Task: estimate the DFT (r2SCAN) result for AlGaN2 (Cm).
Answer: mean electronic relative permittivity 4.838 and long-wavelength refractive index (mean over directions) 2.200
As measured, Al0.5Ga0.5N (alloy, P63mc) has an electronic permittivity of 4.4 (film, in the basal plane, infrared ellipsometry).

Task: estimate the DFT (PBEsol) result for SrZrO2 (R3m) (remark: doubtful).
Answer: mean electronic relative permittivity 17.18 and long-wavelength refractive index (mean over directions) 4.145

Task: estimate the r2SCAN+D3(BJ) result for K2MgZnF6 (Fm-3m).
Answer: mean electronic relative permittivity 2.131, long-wavelength refractive index (mean over directions) 1.460 and birefringence (extraordinary less ordinary index) 0.000

Q: What does DFT (PBEsol) give for Ac4O4BrCl3 (I4mm)?
A: The mean electronic relative permittivity is 4.264, the long-wavelength refractive index (mean over directions) is 2.065 and the birefringence (extraordinary less ordinary index) is -0.030.

Task: estimate the DFT (PBEsol) result for Al6Sb5As (P31m) (remark: doubtful).
Answer: mean electronic relative permittivity 11.50

Q: What does DFT (PBEsol) give for AlBN2 (P-4m2)?
A: The mean electronic relative permittivity is 4.859, the long-wavelength refractive index (mean over directions) is 2.204 and the birefringence (extraordinary less ordinary index) is 0.004.

Task: estimate the DFT (PBEsol) result for tausonite (strontium titanium trioxide).
Answer: mean electronic relative permittivity 6.357, long-wavelength refractive index (mean over directions) 2.521 and birefringence (extraordinary less ordinary index) 0.000
In experiments on SrTiO3 (Pm-3m), the electronic permittivity is 6.1 (from refractive index squared) and the refractive index is 2.409 (single crystal, at 589 nm, Verneuil boule). In experiments on SrTiO3 (phase not stated), the size of the birefringence is 0.001 (single crystal, 99% 18O-substituted, ferroelectric, approximate low-temperature maximum, zero field, rotating analyzer).

Q: What does DFT (r2SCAN) give for LiCa3MgB3N6 (R-3m)?
A: The mean electronic relative permittivity is 4.161, the long-wavelength refractive index (mean over directions) is 2.040 and the birefringence (extraordinary less ordinary index) is -0.033.